Calculated properties

- NbFeSb (F-43m), Zr substituting for Nb, 12.5% Zr: DFT-PBE (remark: doubtful) theoretical widest gap near the Fermi level 0.421 eV; vs measured: undoped NbFeSb (F-43m): band gap 0.41 eV (room-temperature FTIR reflectance)
- Hf3ZrO8 (Amm2), neutral O vacancy (site 3 of 6), 24-atom cell, from the pure elements: DFT-PBE formation energy 5.99 eV
- monoclinic NbHf₅C₆(010) surface (C2/m, #12), 14.7 Å film: PW91 density of states within about 0.2 eV of the Fermi level 0.292 states/eV per atom
- monoclinic SnAl₄O₈ (C2/m, #12), neutral Al vacancy (VAl) (4-fold site), 26-atom cell, from the pure elements: DFT-PBEsol formation energy 12.40 eV
- ZnN2H4Se (P21), Cu substituting for Zn, 1 in 4: DFT-r2SCAN (remark: doubtful: the cell isn't fully relaxed) theoretical widest gap near the Fermi level 2.471 eV, theoretical gap between filled and empty levels 0.000 eV
- CdHg2Te3 (C2), Mg substituting for Hg, 1 in 8: PET-OMat-S (machine-learned potential) substitution energy -1.18 eV
- Bi2Sb2Te5Se (P1), neutral Te vacancy (site 3 of 5), 30-atom cell, from the pure elements: DFT-PBE formation energy 1.35 eV
- beta-SrSi2 (I41/amd), (110) surface, 4.7 Å film: PBE+D3 (remark: doubtful: it includes the strain energy of another functional's geometry) surface energy 0.83 J/m2
- ZnCl2 (P42/nmc), Sb substituting for Zn, 1 in 8: PBE+D3(BJ) theoretical widest gap near the Fermi level 1.938 eV, theoretical gap between filled and empty levels 0.724 eV
- B₂CSe, ultrathin sheet: r2SCAN+rVV10 mean electron effective mass 0.42 m_e
- tetragonal Ga₃AsSb₂(100) surface (I4̄m2, #119), 6.3 Å film: PET-OMat-S+D3(BJ) (machine-learned potential) surface energy 0.71 J/m2
- hexagonal PtSrAs (P6₃/mmc, #194), neutral Pt vacancy (VPt), 24-atom cell, from the pure elements: DFT-PBE formation energy 1.16 eV